Calculated properties

Calculations on VAu2 in #63 (-1% biaxial strain in the (001) plane) with HSE06 yield a computed VBM–CBM gap of 0.0 eV.
With LAK, we obtain for LiHTe in Pmc21 (+1.5% biaxial strain in the (100) plane) a computed VBM–CBM gap of 2.4 eV.
With PBEsol, we obtain for CdZnSnSe4 in #82 a computed VBM–CBM gap of 0.8 eV.
With rVV10, we obtain for CClAs in #107 a computed VBM–CBM gap of 2.4 eV.
With LAK, we obtain for CrSn2O6 in #136 a computed VBM–CBM gap of 0.5 eV.
With PBEsol, we obtain for Lu2Ge2O5 in #164 a computed VBM–CBM gap of 0.5 eV.
Calculations on Rb2KAu3Bi2 in R-3m with HSE06 yield a computed VBM–CBM gap of 1.5 eV.
Calculations on PbSnO3 in #12 (-0.75% biaxial strain in the (001) plane) with rev-vdW-DF2 yield a computed VBM–CBM gap of 1.9 eV. Experiment gives unstrained PbSnO3 (Fd-3m) a band gap of 2.8 eV (powder, UV-vis diffuse reflectance).
With r2SCAN+D3(BJ)-ATM, we obtain for Pd5Ag in #12 (-1% biaxial strain in the (001) plane) a computed VBM–CBM gap of 0.0 eV.
With DD-RSH-CAM+SOC, we obtain for YCuSnS3 in P21/m (+3% biaxial strain in the (001) plane) a computed VBM–CBM gap of 2.3 eV.
Calculations on IrB in #63 (+1.5% biaxial strain in the (010) plane) with HSEsol yield a computed VBM–CBM gap of 0.0 eV.
Calculations on coloradoite (HgTe) with HSE06 yield a computed VBM–CBM gap of 0.0 eV. Experimentally, HgTe (F-43m) has a band gap of 0 eV (a semimetal, at an unstated temperature).
With HSE06, we obtain for Pb4SSeTe2 in P2/m a computed VBM–CBM gap of 1.0 eV.
With DSH, we obtain for MgSiO3 in Pbca (+1.5% shear strain between [010] and [001]) a computed VBM–CBM gap of 8.8 eV. As measured, unstrained MgSiO3 (enstatite, Pbca) has a band gap of 8.8 eV (300 K, normal-incidence specular reflectance).
With HSE06, we obtain for La4FeCuCo2Ge8 in #8 (at 2.5 GPa) a computed VBM–CBM gap of 0.0 eV.
Calculations on ZrNbMnFe in #216 with HSE06 yield a computed VBM–CBM gap of 0.0 eV.
Calculations on SrAgTeF in #129 with HSE06 yield a computed VBM–CBM gap of 2.4 eV.
Calculations on Co5Al3 in #156 with PBEsol yield a computed VBM–CBM gap of 0.0 eV.
With rSCAN, we obtain for P2O3 in #36 a computed VBM–CBM gap of 4.1 eV.
Calculations on Sn3Pb3STe5 in #8 (-2.4% biaxial strain in the (001) plane) with HSE06 yield a computed VBM–CBM gap of 0.5 eV.
Calculations on CAsF5N2OS2 in P21/c with HSE06+D3 yield a computed VBM–CBM gap of 4.1 eV.
With HSE06, we obtain for NaCl-type TbTe (-1% biaxial strain in the (110) plane) a computed VBM–CBM gap of 0.0 eV.
With HSE06+D3, we obtain for C28H26Ge2 in #2 (remark: doubtful: the k-points may have missed a band edge, or a crossing of bands) a computed VBM–CBM gap of 1.6 eV.
With HSE06, we obtain for Rb2LaBiSe4 in P2/m (at 1 GPa) a computed VBM–CBM gap of 2.4 eV.